[HSE06] SrCaHfSnO₆ [No. 216]: theoretical min. direct gap = 5.51 eV, theoretical Eg^SOC = 5.51 eV, theoretical direct band gap with SOC = 5.51 eV
[HSE06] C₁₅H₁₄N₄O [No. 4]: theoretical min. direct gap = 3.39 eV, theoretical Eg^SOC = 3.34 eV
[HSE06] KGaThBr₆ [No. 163]: theoretical min. direct gap = 4.50 eV, theoretical Eg^SOC = 4.43 eV, theoretical direct band gap with SOC = 4.43 eV
[GW (G0W0 from r2SCAN)] zircon-type lutetium orthovanadate: theoretical min. direct gap = 5.14 eV, quasiparticle renormalization factor Z at the VBM = 0.75, Z_CBM = 0.76, theoretical Eg^SOC = 5.12 eV, theoretical direct band gap with SOC = 5.14 eV; vs experiment: band gap 3.76 eV (optical absorption), band gap 3.79 eV (normal-incidence reflectance maximum)
[HSE06] AmCl5 [P-1]: theoretical min. direct gap = 2.81 eV
[r2SCAN+rVV10] C₁₂H₁₂Cl₂N₄O₄Pd [No. 9]: theoretical min. direct gap = 2.08 eV
[HSE06] Sr₆BiSb₂As [No. 14]: theoretical min. direct gap = 1.17 eV, theoretical Eg^SOC = 0.96 eV, theoretical direct band gap with SOC = 0.99 eV
[HSE06] Na₂LiPdF₆ [No. 14]: theoretical min. direct gap = 2.80 eV
[HSE06] CsKGa₂H₈ [No. 148]: theoretical min. direct gap = 6.21 eV, theoretical Eg^SOC = 5.95 eV
[r²SCAN] SrYb₂O₄ [No. 62]: theoretical min. direct gap = 0.56 eV, theoretical Eg^SOC = 0.35 eV
[HSE06] Rb₃La₂SmTe₆ [No. 12] (remark: 4f levels left out): theoretical min. direct gap = 2.56 eV
[r2SCAN+rVV10] CaZnInBr₅ [No. 15]: theoretical min. direct gap = 3.52 eV
[HSE06] MgGeI₄ [No. 12]: theoretical min. direct gap = 2.95 eV, theoretical Eg^SOC = 2.83 eV, theoretical direct band gap with SOC = 2.83 eV
[HSE06] Sr₂Bi₂Se₅ [No. 164]: theoretical min. direct gap = 1.24 eV, theoretical Eg^SOC = 0.59 eV, theoretical direct band gap with SOC = 0.59 eV
[HSE06] K₂PrBr₅ [No. 62] (remark: 4f levels left out): theoretical min. direct gap = 5.13 eV
[GW (G0W0 from r2SCAN)] corundum-type lutetium sulfide: theoretical min. direct gap = 4.43 eV, quasiparticle renormalization factor Z at the VBM = 0.78, Z_CBM = 0.80, theoretical Eg^SOC = 4.03 eV, theoretical direct band gap with SOC = 4.39 eV; vs experiment: band gap 3.2 eV